* EuSn2 (P-3m1): PBEsol+SOC density of states within about 0.4 eV of the Fermi level 1.454 states/eV per atom, largest spin moment on one atom 6.561 μB, largest orbital moment on one atom, in size 0.208 μB
* hexagonal ZrCuSn (P6̄m2), on the lattice of ZrCuGa: TM density of states within about 0.4 eV of the Fermi level 0.397 states/eV per atom
* trigonal Ga₂Al₄N₅P (P3m1), +0.75% biaxial strain in the (11-20) plane: AM05 density of states within about 0.4 eV of the Fermi level 0.071 states/eV per atom
* orthorhombic Ir₆Cd₃Al₂Ga (Cmmm): rev-vdW-DF2 density of states within about 0.4 eV of the Fermi level 0.454 states/eV per atom
* tetragonal manganese distannide (MnSn₂) (I4/mcm): GGA-PBEsol density of states within about 0.4 eV of the Fermi level 0.615 states/eV per atom, spin polarisation near the Fermi level -27.54 %, largest spin moment on one atom 2.208 μB; vs experimental value: ordered moment 2.33 μB (for Mn, neutron diffraction)
* orthorhombic Ru₂N (Pnnm): GGA-PBEsol density of states within about 0.4 eV of the Fermi level 0.833 states/eV per atom, highest zone-centre vibration of the computed cell 637.5 cm⁻¹
* monoclinic Sc₃C₂ (C2/m): rVV10 density of states within about 0.4 eV of the Fermi level 0.434 states/eV per atom
* Ti₃AlN₂ MAX phase, on the lattice of Ti3GaN2: AM05 density of states within about 0.4 eV of the Fermi level 0.448 states/eV per atom
* monoclinic Hf₂ZrTi₆CN₂ (Cm): GGA-PBEsol density of states within about 0.4 eV of the Fermi level 0.676 states/eV per atom, shear modulus (Hill average) 87.65 GPa, Young's modulus (Hill average) 219.6 GPa, highest zone-centre vibration of the computed cell 682.1 cm⁻¹, energy of mixing from Zr3Ti6CN2 and Hf3Ti6CN2 in the C2/m structure 1.234 meV/atom, Poisson's ratio (Hill average) 0.253
* trigonal AlB₂P₃ (P3m1), at 10 GPa: r²SCAN density of states within about 0.4 eV of the Fermi level 0.085 states/eV per atom
* hexagonal Ti₆HfAl (P6̄m2): r²SCAN density of states within about 0.4 eV of the Fermi level 0.981 states/eV per atom, highest zone-centre vibration of the computed cell 283.9 cm⁻¹, energy of mixing from Ti3Al and Ti3Hf in the P63/mmc structure 72.23 meV/atom
* orthorhombic ordered MgAl₂.₅In₀.₅ (C222): GGA-PBEsol density of states within about 0.4 eV of the Fermi level 0.391 states/eV per atom, highest zone-centre vibration of the computed cell 294.1 cm⁻¹, energy of mixing from MgIn3 and MgAl3 in the I4/mmm structure 34.61 meV/atom
* GaAl6Sb3As4 (C2/m): LDA density of states within about 0.4 eV of the Fermi level 0.364 states/eV per atom
* triclinic Hf₂SnSTe₃Se₂ (P1): GGA-PBEsol density of states within about 0.4 eV of the Fermi level 0.307 states/eV per atom
* triclinic SrAgI₃Br₃ (P1): rev-vdW-DF2 density of states within about 0.4 eV of the Fermi level 0.348 states/eV per atom
* monoclinic SnPbSi₄C₂Ge₄ (Cm): GGA-PBEsol (remark: doubtful: it relaxed to a cell whose proportions differ from the given one's by over 8%) density of states within about 0.4 eV of the Fermi level 0.077 states/eV per atom, energy of mixing from SnSi2CGe2 and PbSi2CGe2 in the P3m1 structure -1.795 meV/atom
* orthorhombic TiNi₃ (Fmmm): OFR2 density of states within about 0.4 eV of the Fermi level 0.942 states/eV per atom
* tetragonal V₄Si₃GeS₄ (I4̄2m): SCAN density of states within about 0.4 eV of the Fermi level 0.543 states/eV per atom
* orthorhombic cobalt digermanide (CoGe₂) (Cmce), +5.4% shear strain between [001] and [100]: r2SCAN+rVV10 density of states within about 0.4 eV of the Fermi level 0.395 states/eV per atom, energy relative to the unstrained cell 9.519 meV/atom, shear stress 4.041 GPa
* orthorhombic ZrV₂Nb₃ (Imm2): r2SCAN+D3(BJ) density of states within about 0.4 eV of the Fermi level 1.349 states/eV per atom
* monoclinic ordered Hf₂.₅Zr₀.₅C (C2/m): GGA-PBEsol density of states within about 0.4 eV of the Fermi level 0.793 states/eV per atom, shear modulus (Hill average) 42.65 GPa, Young's modulus (Hill average) 116.0 GPa, highest zone-centre vibration of the computed cell 608.8 cm⁻¹, energy of mixing from Zr3C and Hf3C in the Immm structure 5.026 meV/atom, Poisson's ratio (Hill average) 0.360
* hexagonal Nb₄Au₃ (P6/mmm): PBEsol+SOC density of states within about 0.4 eV of the Fermi level 0.943 states/eV per atom
* hexagonal TaTi₂C₃ (P6̄m2): AM05 density of states within about 0.4 eV of the Fermi level 0.516 states/eV per atom
* Hf2ZrPt3Ni3Zn3 (Imm2): r²SCAN density of states within about 0.4 eV of the Fermi level 0.579 states/eV per atom, highest zone-centre vibration of the computed cell 212.0 cm⁻¹